| Formula | Symmetry | Case | Method | Remark | Result | lab value |
|---|---|---|---|---|---|---|
| Sb4Se5S | - | two-dimensional (2D) nanosheet | GGA-PBEsol | doubtful: the cell and its end members may not have kept one structure | ΔE_mix vs. isostructural 2D Sb2S3 and 2D Sb2Se3 -3.402 meV atom⁻¹ | - |
| Ga4AlB3N4As4 | P3m1, no. 156 | - | r2SCAN+rVV10 | doubtful: it includes the strain energy of another functional's geometry | ΔHf -0.32 eV/atom | - |
| MnFeTa2O8 | Cm, no. 8 | - | LAK | - | net magnetization 0.73 Bohr magnetons per atom | - |
| fluorite-type PtIn2(111) slab | - | thickness t = 14.9 Å | GGA-PBE | - | electron work function 4.08 eV | - |
| Na3Ag2F5(010) slab | Immm, no. 71 | thickness t = 9.7 Å | GGA-PBE | - | electron affinity χ 3.58 eV | - |
| monoclinic Nb6C5 | C2/m | - | MACE-MPA-0 (machine-learned potential) | - | volume per atom 12.3 Å3/atom | volume = 12.00 Å³/atom (diffraction) |
| NiCuAl2(110) slab | P4/mmm, no. 123 | thickness t = 6.1 Å | GGA-PBEsol | - | E_surf 1.50 J m-2 | - |
| CdSe | Fm-3m | (001) surface, 11.5 Å film | GGA-PBE | doubtful | near-Fermi-level density of states (DOS, window half-width ≈ 0.2 eV) 0.150 states/eV per atom | - |
| TaPtAs2Br2 | Pm, no. 6 | two-dimensional (2D) nanosheet, number of layers: 2 | GGA-PBE | - | near-Fermi-level density of states (DOS, window half-width ≈ 0.2 eV) 0.517 states/eV per atom | - |
| HfZrN2(110) slab | P4/mmm, no. 123 | thickness t = 6.9 Å | GGA-PBE | - | mean nearest-neighbour distance 2.219 Å; film thickness measured between the outermost atomic centers 4.803 Å; shortest interatomic distance 2.139 Å | - |
| Si5C3 | P-43m, no. 215 | Si-site Mn (next to 4 Si), 1 in every 20 substituted | r²SCAN | doubtful: the moment doesn't fit the electron count, so bands are partly filled on this k-mesh | calculated E_gap (HOMO-LUMO) 0.000 eV | - |
| Ta2Se3S2 | C2/m, no. 12 | - | MACE-MPA-0 (machine-learned potential) | doubtful: it includes the strain energy of another functional's geometry | ΔHf -0.67 eV/atom | - |
| Pb2STe | R-3m, no. 166 | S-site P, 1 in every 7 substituted | revPBE | doubtful: it includes the strain energy of another functional's geometry | substitution energy 1.57 eV | - |
| full-Heusler FeCo2Ge | - | - | GGA-PBEsol | - | maximum local spin moment 2.762 μB | - |
| Ni2Cu3 | Immm | - | PET-OMat-S (machine-learned potential) | - | ΔHf 0.01 eV/atom | - |
| Ni | - | substitutional Cd dopant, 1 in every 27 substituted | GGA-PBEsol | - | substitution energy 0.93 eV | - |
| Cs2MoTlF6 | Fm-3m | (110) surface, 10.1 Å film | DFT-LDA | - | net magnetization 0.30 Bohr magnetons per atom | - |
| TaAl | R-3m, no. 166 | neutral Al vacancy, 32-atom host supercell | GGA-PBE | - | near-Fermi-level density of states (DOS, window half-width ≈ 0.4 eV) 0.775 states/eV per atom | - |
| A-type Y2O3(11-20) slab | - | thickness t = 5.5 Å | DFT-LDA | - | ionization potential 4.10 eV | - |
| PtCu3(110) slab | Pmmm, no. 47 | thickness t = 6.5 Å | GGA-PBE | - | E_surf 1.36 J m-2 | - |
| Si3GeCSn | Cm | - | rSCAN | - | calculated band gap 0.00 eV | - |
| TiHfCN | P4/mmm, no. 123 | - | PET-OMat-S (machine-learned potential) | - | volume per atom 11.2 Å3/atom | - |
| Zn2SSe(11-20) slab | P3m1, no. 156 | thickness t = 7.9 Å | HSE06@PBE | - | ionization potential 6.74 eV | - |
| Ca3Ag3SbP2 | P-62m, no. 189 | - | GGA-PBEsol | - | shear modulus (VRH average) 40.40 GPa; E_VRH 101.6 GPa; elastic tensor component C11 124.5 GPa; elastic tensor component C12 45.42 GPa; elastic tensor component C13 41.92 GPa; elastic tensor component C33 120.7 GPa | - |
| SnGe3 | Pmn21, no. 31 | Ge-site P (site 3 of 6), 4.17% P-doped | GGA-PBEsol | - | calculated E_gap (HOMO-LUMO) 0.000 eV | - |
| La2SO6 | C2/c | (001) surface, 7.9 Å film | GGA-PBEsol | - | E_surf 0.77 J m-2 | - |
| Mg2Y4GeSb3 | Amm2, no. 38 | - | PET-MAD-S 1.6 (machine-learned potential) | - | volume per atom 26.0 Å3/atom | - |
| orthorhombic CaCl2 | Pnnm, no. 58 | - | MS2 | - | calculated band gap 6.02 eV | band gap = 10.5 eV (single crystal, XPS and quantum yield) |
| MgAl2O4 spinel | Fd-3m | neutral O vacancy, 28-atom cell | GGA-PBE | - | mean radial displacement of the defect's first coordination shell (positive outward) -0.047 Å; maximum displacement of a host atom from its unrelaxed position 0.184 Å | - |
| LaY3Se4 | Pm-3m, no. 221 | - | PET-OMat-S (machine-learned potential) | - | K0 72 GPa | - |
| SnGeSi | P3m1, no. 156 | neutral Ge on the Si site (next to 3 Ge and 1 Sn), 24-atom cell, μi = μi(pure element) | r2SCAN+D3(BJ) | - | energy of formation -0.21 eV | - |
| ZrTiSi2 | Pmn21 | - | PET-OMat-S (machine-learned potential) | - | shear modulus (VRH average) 87.86 GPa; E_VRH 218.0 GPa; Poisson's ratio νH in the Hill approximation 0.240; polycrystalline P-wave velocity 7.208 km s⁻¹; aggregate shear-wave velocity VS 4.213 km s⁻¹; θD from elastic constants 547.8 K | - |